DFT (PBEsol) run on TiHfSr2O6 (P4/mmm, #123), at 3 GPa finished: volume per atom = 12.6 Å3/atom
DFT (PBEsol) run on VMnAs (P4/nmm) (remark: doubtful) finished: volume per atom = 12.8 Å3/atom [lab value: volume 14.97 Å³/atom (diffraction)]
DFT (PBEsol) run on ScTlNa2Br6 (Fm-3m, #225), at 8 GPa finished: volume per atom = 28.9 Å3/atom
revTPSS run on LiPtF6 (R-3), +1% uniaxial strain along [0001] finished: volume per atom = 12.8 Å3/atom
PW91 run on ZrSi (Cmmm), started as Pmm2 finished: volume per atom = 18.2 Å3/atom [lab value: ZrSi (Cmcm): volume 17.49 Å³/atom (diffraction)]
DFT (PBE) run on NiHfSi (F-43m, #216), +3% biaxial strain in the (001) plane finished: volume per atom = 16.9 Å3/atom
PET-MAD-S 1.6 (machine-learned potential) run on Ta2NbN3 (P-62m), at 4 GPa finished: volume per atom = 11.3 Å3/atom
r2SCAN+rVV10 run on Al2B4N5P (P3m1, #156) finished: volume per atom = 9.3 Å3/atom
DFT (PBE) run on Mo3Ta3C4 (P3m1, #156) finished: volume per atom = 12.4 Å3/atom
PET-MAD-S 1.6 (machine-learned potential) run on V2NbTaO10 (Pm, #6) (remark: doubtful: it relaxed to a cell whose proportions differ from the given one's by over 8%) finished: volume per atom = 15.6 Å3/atom
DFT (PBEsol) run on Na4IrO4 (I4/m), at 5 GPa finished: volume per atom = 12.2 Å3/atom
LCBOP (force field) run on lonsdaleite (C) (P63/mmc, #194), +2% biaxial strain in the (0001) plane finished: volume per atom = 5.9 Å3/atom [lab value: unstrained C (P63/mmc): volume 5.56 Å³/atom (diffraction)]
DFT (PBEsol) run on ZnLiP (F-43m, #216), +0.5% uniaxial strain along [001] finished: volume per atom = 15.2 Å3/atom [lab value: unstrained ZnLiP (F-43m): volume 16.08 Å³/atom (diffraction)]
PET-OMat-S (machine-learned potential) run on TiZrHf2O8 (P-42m, #111), +1.5% biaxial strain in the (001) plane finished: volume per atom = 11.2 Å3/atom
SevenNet-0 (machine-learned potential) run on NiPtCo (P3m1) (remark: not the ground state) finished: volume per atom = 12.7 Å3/atom
CHGNet 0.3.0 (machine-learned potential) run on antiperovskite Sc3InB (Pm-3m), at 3 GPa finished: volume per atom = 19.5 Å3/atom [lab value: Sc3InB (Pm-3m) at ambient pressure: volume 18.96 Å³/atom (diffraction)]